Calculations on ordered FeS0.75Te0.25 [#99] (+3% equibiaxial strain in (001), other strain components zero) with vdW-DF (remark: doubtful) yield an average DOS within approximately ±0.2 eV of the Fermi level of 0.615 states/eV per atom. With SCAN, we obtain for LaYAu2Bi4 [P4mm] (+2% uniaxial strain along [100]) an average DOS within approximately ±0.2 eV of the Fermi level of 0.405 states/eV per atom. With PET-OMat-S (machine-learned potential), we obtain for Nb3Co2NiSi3 [#156] (remark: without LO-TO splitting) a highest phonon wavenumber at q = 0 (without LO–TO splitting) of 352 cm^-1. With PBE, we obtain for Rb2CaSnBr6 [#123] a calculated density of 3.428 g cm⁻³, a ⟨dNN⟩ of 3.122 Å, a unit-cell edge length a of 5.801 Å, a unit cell dimension c of 11.65 Å and an average distance from the Ca site to its 6 nearest neighbors of 2.887 Å. With PBEsol, we obtain for KYHf2Te6 [#38] a formation energy of -0.72 eV atom⁻¹. Calculations on Cd2ZnF6 [#71] with GLLB-SC (remark: doubtful) yield a directionally averaged hole effective mass (harmonic mean) of 2.291 m₀. With non-SCC DFTB (tight binding), we obtain for w-BN (-1.2% biaxial strain parallel to (0001)) a strain energy per atom of 4.479 meV atom⁻¹ and an average of the two in-plane principal stresses (tension taken as positive) of -9.731 GPa. With PBEsol, we obtain for FePd [#166] (pressure: 3 GPa) a calculated bandgap energy of 0.00 eV. Calculations on YBiCr2O6 [R3] (+2.4% biaxial strain in the (0001) plane) with PBE yield a largest single-site spin moment (m_max) of 2.715 μB, a strain energy per atom of 9.560 meV atom⁻¹ and an average of the two in-plane principal stresses (tension taken as positive) of 5.111 GPa. Calculations on In2FeF4 [#139] with HSE06 yield a net magnetic moment μ of 0.57 μB/atom. Calculations on MnRuAs [#189] with PBEsol yield an average DOS within approximately ±0.2 eV of the Fermi level of 0.525 states/eV per atom, a spin polarization near the Fermi level of -25.85 % and a largest single-site spin moment (m_max) of 3.428 μB. With PBE+D3(BJ), we obtain for AlB2P2Sb [#156] a cell volume per atom of 16.6 Å3/atom. With PBE, we obtain for WMoS4 [P-6m2] (+1% biaxial strain in the (0001) plane) a calculated smallest valence-to-conduction band gap at the same k-point of 1.434 eV. Measurements on unstrained WMoS4 (alloy, P63/mmc) find a smallest direct gap of 1.92 eV (80 K, reflectance). Calculations on cubic BaZrO3 [#221] ([111] axis strained uniaxially by +0.8%) with GW (G₀W₀@PBE) yield a calculated smallest valence-to-conduction band gap at the same k-point of 4.823 eV. In experiments on unstrained BaZrO3 (cubic perovskite, Pm-3m), the smallest direct gap is 5.3 eV (Gamma-Gamma). Calculations on ordered Sn0.125Si0.375Ge0.5 [#38] ([100]–[001] shear strain: +3.6%) with revTPSS yield a calculated bandgap energy of 0.00 eV. Calculations on In5Ga2NAs6 [#160] with PET-OMAD-S (machine-learned potential) yield an elastic constant C44 of 23.09 GPa. Calculations on HgPNI2 [#38] with rev-vdW-DF2 (remark: doubtful: the k-points may have missed a band edge, or a crossing of bands) yield a CBM effective mass of 0.81 m₀. Calculations on Li3VTe4 [Pm-3m] with PBEsol yield a cell volume per atom of 25.6 Å3/atom. With r2SCAN, we obtain for Cd4SSe2Te [#156] (+1.5% biaxial strain parallel to (0001)) a cell volume per atom of 30.0 Å3/atom. Calculations on 2H-CuGaO2 [P63/mmc] with PBE (remark: without LO-TO splitting) yield a highest phonon wavenumber at q = 0 (without LO–TO splitting) of 717 cm^-1. In the lab, CuGaO2 (rhombohedral delafossite, R-3m) shows a highest zone-centre phonon of 729 cm⁻¹ (Raman spectroscopy). With r2SCAN, we obtain for CuBiO2 [Immm] (-2.25% biaxial strain in the (010) plane) a directionally averaged hole effective mass (harmonic mean) of 1.353 m₀, a strain energy per atom of 10.97 meV atom⁻¹ and an average of the two in-plane principal stresses (tension taken as positive) of -4.589 GPa. With PBE+D3(BJ), we obtain for ordered ReS1.5Se0.5 [#156] a bulk modulus B of 50 GPa. With PBE, we obtain for B20 MnSi an average DOS within approximately ±0.2 eV of the Fermi level of 0.650 states/eV per atom, a spin polarization near the Fermi level of -42.24 % and a largest single-site spin moment (m_max) of 0.949 μB. As measured, it has an ordered moment of 0.4 μB (B20, for Mn, approximate, low-temperature helical phase). Calculations on ZnO [#186] with SevenNet-l3i5+D3(BJ) (machine-learned potential) yield a cell volume per atom of 12.1 Å3/atom.